formula  symmetry  case  functional  remark  result  measured
TlBiS2  R-3m  on the r2SCAN+rVV10 structure  B3LYP  -  calculated least direct gap 1.30 eV  band gap 0.4 eV
C15 LaPt2  Fd-3m  -  r2SCANh  -  lattice constant a 7.808 Å  a = 7.776 Å (C15)
siderite (FeCO3)  R-3c  -  revTPSS  -  calculated least direct gap 0.78 eV  -
MnI2  P-3m1  -  PBE0  -  calculated least direct gap 4.51 eV  MnI2 (P-3m1): band gap 4.4 eV (film, 1 layer, scanning tunnelling microscopy and spectroscopy)
La2Ti2O7  P21  on the r2SCAN structure  CAM-B3LYP  -  calculated band gap 7.6 eV  band gap 3.8 eV (monoclinic perovskite)
CsCl-type CsBr  -  -  revPBE+D3  -  energy of formation -1.8 eV per atom  formation enthalpy -395 kJ/mol (298 K)
BaLa2In2Se7  Pbam  -  GGA-PBEsol  -  volume 27 Å³ per atom  -
LaOs2  P63/mmc  -  vdW-DF3-opt2  -  net moment 0.0 μB per atom  -
crednerite CuMnO2  -  -  r2SCAN+D4  -  spin moment of Mn 3.26 μB  ordered moment 3.03 μB (for Mn, roughly, at 4 K, by neutron diffraction, on a powder)
kagome metal CsTi3Bi5  -  -  B3LYP  -  net moment 0.0 μB per atom  -
pseudobrookite MgTi2O5  -  -  B3LYP  -  lattice constant a 3.731 Å; lattice constant b 9.775 Å; lattice constant c 10.101 Å  a = 3.745, b = 9.728, c = 9.99 Å (diffraction, on the paper's own axes)
LiNb3O8  P21/c  -  r2SCAN0  -  electronic permittivity 4.55  -
Y2C electride  -  -  revPBE+D3  -  net moment 0.1 μB per atom  -
Rb  Im-3m  -  HSE06+D3  -  volume 85 Å³ per atom  volume 88.56 Å³/atom (90 K, diffraction)
delafossite CoPdO2  -  -  HSE  -  lattice constant a 2.829 Å; lattice constant c 17.608 Å  a = 2.83, c = 17.743 Å (delafossite)
PbFeO(BO3)  Pnma  -  HSEsol  -  energy of formation -1.9 eV per atom  -
Zn4Si2O7(OH)2·H2O  Imm2  -  HSE  -  isotropic shear modulus 26.6 GPa; isotropic Young's modulus 72.2 GPa; isotropic Poisson's ratio 0.357; elastic constant C11 116 GPa; elastic constant C12 83.3 GPa; elastic constant C13 53.1 GPa  shear modulus 27 GPa (orthorhombic hemimorphite, Brillouin spectroscopy), Poisson's ratio 0.345 (single crystal, Brillouin scattering)
brucite Mg(OH)2  -  -  BLYP  -  bulk modulus 29 GPa  bulk modulus 39.6 GPa (brucite (CdI2-type, trigonal), 300 K, synchrotron powder X-ray diffraction under pressure)
CrSb2  Pnnm  -  MS2  -  spin moment of Cr 2.56 μB  ordered moment 1.94 μB (marcasite/loellingite type, for Cr, 4 K, neutron diffraction)
aragonite-type SrCO3  -  -  RPBE  -  volume 14 Å³ per atom  volume 12.95 Å³/atom (diffraction)
zinc-blende CuCl  -  on the r2SCAN structure  GGA-PBEsol  on the structure from r²SCAN, of the electrons alone, at long wavelengths  refractive index 2.38; birefringence 0.000  refractive index 1.93 (visible light)
B-type Sm2O3  -  on the r2SCAN structure  r2SCAN0  4f levels left out  calculated band gap 6.3 eV  Sm2O3 (B-form, C2/m): optical gap 5.04 eV (film, 298 K, UV absorption edge)
TlPbI3  Cmcm  -  r²SCAN  -  lattice constant a 4.660 Å; lattice constant b 15.227 Å; lattice constant c 11.901 Å  a = 4.622, b = 14.871, c = 11.814 Å (295 K, powder X-ray diffraction, on the paper's own axes)
InTe  Fm-3m  -  SCAN  without LO-TO splitting  top optical phonon 83 cm⁻¹  -
Rb2ZrF6  P-3m1  -  B3LYP  the highest of several in any direction  LO phonon at Γ 570 cm⁻¹  -
K2SO4  Pnma  -  MS2  -  lattice constant a 7.473 Å; lattice constant b 5.759 Å; lattice constant c 10.073 Å  a = 7.423, b = 5.722, c = 10 Å (50 K, diffraction, on the paper's own axes)
Hf2SnC MAX phase  P63/mmc  -  HSEsol  -  volume 17 Å³ per atom  -
TiMn2 Laves phase  -  -  GGA-PBE  -  energy of formation -0.3 eV per atom  formation enthalpy -86.75 kJ/mol (298 K, drop calorimetry)
Tl2Hg3Te4  C2/c  -  r2SCAN+rVV10  -  volume 32 Å³ per atom  volume 31.42 Å³/atom (293 K, diffraction)
NbI5  P-1  -  revPBE+D3  -  lattice constant a 6.872 Å; lattice constant b 7.462 Å; lattice constant c 10.146 Å; cell angle α 108.91 degrees; cell angle β 90.72 degrees; cell angle γ 116.46 degrees  a = 7.591, b = 10.322, c = 6.977 Å (X-ray diffraction, on the paper's own axes)
Mo  Im-3m  -  r²SCAN  -  elastic constant C33 491 GPa; elastic constant C44 105 GPa; elastic constant C66 105 GPa  C44 108.9 GPa (bcc, single crystal, listed beside 0 K calculations)
half-Heusler HfCoSb  -  -  BLYP  -  elastic constant C33 234 GPa; elastic constant C44 63.0 GPa; elastic constant C66 63.0 GPa  -